Compound; Space group; System; experiment; Functional; Remark; Result
Ta3Ti2W; Cmmm; -; -; hybrid DFT (HSE06); without LO-TO splitting; highest Γ-point phonon frequency 233 cm-1
c-Zr3N4; I-43d; +1% biaxial strain in the (001) plane; unstrained Zr3N4 (cubic (c-Zr3N4), I-43d): band gap = 1.6 eV; hybrid DFT (HSE06); -; "calculated E_g^dir 1.478 eV; energy relative to the unstrained structure 2.926 meV atom⁻¹; average in-plane stress (tensile positive) 4.023 GPa"
Ti3Mo2Ge3C8; P3m1; -; -; DFT (LDA); doubtful: it includes the strain energy of another functional's geometry; enthalpy of formation 0.33 eV atom⁻¹
IrRhZnSi; F-43m; -; -; DFT-PBEsol; -; bulk resistivity at room temperature 14.4 μΩ cm
BiIn4NP2; P3m1; -; -; TM; -; enthalpy of formation 0.14 eV atom⁻¹
fluorite-type strontium chloride; Fm-3m; under biaxial strain of -4.5% in the (001) plane, other dimensions fixed; unstrained SrCl2 (Fm-3m): band gap = 7.5 eV (Cl K and L2); HSE06@PBE; -; calculated E_g^dir 6.622 eV
KNbO3 (potassium niobate); Amm2; under +1.12% shear between [001] and [100]; unstrained KNbO3 (Amm2): electronic permittivity = 4.5 (single crystal, at 1060 nm, square of refractive index at 1.06 um), refractive index = 2.33 (at 633 nm); DFT-PBEsol; -; "frequency of the lowest Γ-point optical mode (negative values denote imaginary frequencies) 111.6 cm-1; one-third of the trace of the high-frequency dielectric tensor 5.512; mean long-wavelength refractive index 2.348"
CsF2Rb; P4/mmm; -; -; DFT-PBEsol; doubtful; hole eff. mass (directional harmonic avg.) 2.168 m_0
AuInNi2; P4/mmm; -; -; rev-vdW-DF2; doubtful; "density of electronic states g(E) within roughly 0.2 eV on either side of the Fermi level 0.338 states/eV per atom; ⟨v_F⟩ 3.490 10⁵ m/s"
Al2Ti; Cmmm; -3% (100) biaxial strain; "Al2Ti (Cmmm): a = 3.959, b = 12.094, c = 4.032 Å (diffraction, on the paper's own axes); unstrained Al2Ti (I41/amd): density = 3.512 g/cm³ (X-ray density)"; DFT (r2SCAN); -; "a 3.988 Å; b lattice parameter 11.71 Å; c-axis length 3.871 Å; density 3.741 g/cm³; average nearest-neighbour interatomic distance 2.684 Å; distance from aluminum to the closest atom in its first coordination shell 2.665 Å"
OSSc; Cmce; -; -; DFT-PBEsol; doubtful: two programs disagree under PBEsol; frequency of the lowest Γ-point optical mode (negative values denote imaginary frequencies) 79.59 cm-1
Mg5HgSe4Te2; P3m1; -; -; DFT-PBEsol; -; θ_D from the mean sound velocity 190.2 K